Simulation summary

formula, symmetry, case, theory, remark, result, measured
intermetallic Cr₃Au₅, Cmmm, -, r²SCAN, not the ground state, cell parameter a 7.452 Å; cell length b 8.485 Å; length of lattice vector c 4.329 Å; calculated density 13.84 g/cm3; average distance from each atom to its closest neighbor 2.788 Å, -
RbKMg2BiSb, Amm2, -, SevenNet-0 (machine-learned potential), -, volume 36 A^3/atom, -
In₃Ga₅Sb₅As₃, Pmm2, (100)-plane biaxial strain: +1%, PBEsol, -, volume 29 A^3/atom, -
lanthanum scandium aluminum oxide LaScAl₂O₆, Imm2, (001)-plane biaxial strain: +1.6%, r²SCAN, -, cell parameter a 5.385 Å; cell length b 7.533 Å; length of lattice vector c 5.178 Å; calculated density 5.278 g/cm3; average distance from each atom to its closest neighbor 1.975 Å; shortest center-to-vertex distance in the Sc coordination polyhedron 2.135 Å, -
intermetallic FePd, R3̄m, -, SevenNet-l3i5 (machine-learned potential), without LO-TO splitting, top zone-centre optical mode 170 cm^-1, -
cobalt aluminum silicide Co₄Al₃Si, P4/mmm, at a pressure of 10 GPa, MS-B86bl, -, net magnetic moment μ 0.2 μB per atom, -
CBrN, R3m, -, LDA, -, heat of formation 0.4 eV atom⁻¹, CBrN (Pmmn): formation enthalpy 0.4854 eV/atom (298 K)
yttrium tantalum germanide YTaGe, P4/nmm, -, HSE06, -, volume 21 A^3/atom, -
HfTaW₆S₁₂Se₄, Imm2, at a pressure of 0.5 GPa, rev-vdW-DF2, -, DOS within ~0.4 eV of E_F 0.191 states/eV per atom, -
full-Heusler TiCo₂Sn, -, (110)-plane biaxial strain: +1.5%, PBEsol, -, net magnetic moment μ 0.5 μB per atom, unstrained TiCo2Sn (Fm-3m): saturation moment per atom 0.49 μB
barium ruthenium nitride Ba₂RuN₂, I4/mmm, -, mBEEF, doubtful: the gap is so narrow that the bands may be crossed or inverted, calculated VBM–CBM gap 0.1 eV, -
sodium chloride NaCl₃, R3̄m, -1% [11̄00] uniaxial strain, PBEsol, -, average electron effective mass 0.71 m0, -